* B2PN, 2D sheet, +1.5% equibiaxial in-plane strain: AM05 strain energy Es 11.59 meV per atom, mean in-plane 2D stress (positive = tensile) 3.329 N/m
* NaSb in P6_3/mmc, initialized in the NiAs-type phase: PBEsol+D3(BJ) (remark: doubtful: it includes the strain energy of another functional's geometry) ΔE relative to P21/c 495.2 meV per atom
* TiW2NbCo8 in P3m1: PBEsol E_f -0.14 eV atom⁻¹
* Cu3PS4 in Pm, under biaxial strain of +1.6% in the (001) plane: PET-OMAD-S (machine-learned potential) V/N 17.3 A^3/atom [measured: unstrained Cu3PS4 (Pmn21): volume 17.52 Å³/atom (diffraction)]
* Sr2Mn2ZnPb3 in I4mm: PBEsol net spin moment 0.82 μB/atom
* FePdNiPt in P4/mmm, +2.4% biaxial strain in the (001) plane: PBEsol theoretical bandgap 0.00 eV
* GaInAsSb in R3m: MACE-MPA-0 (machine-learned potential) V/N 29.7 A^3/atom
* ZrSSe in Cm: PET-OMat-S (machine-learned potential) E_f -1.45 eV atom⁻¹
* SrGdMn2O6 in Cmmm: PBE+U net spin moment 1.40 μB/atom
* hexagonal CdS: AM05 lowest zone-center optical phonon frequency (negative if imaginary) 46.81 1/cm
* Eu2AgGe3 in Fddd: PBE+U unit-cell edge length a 8.764 Å, b lattice parameter 15.21 Å, c-axis length 18.12 Å [measured: a = 8.707, b = 15.011, c = 17.761 Å (single crystal, single-crystal X-ray diffraction, on the paper's own axes)]
* TaSiC2 in P-4m2: r²SCAN (remark: doubtful: it includes the strain energy of another functional's geometry) E_f 0.11 eV atom⁻¹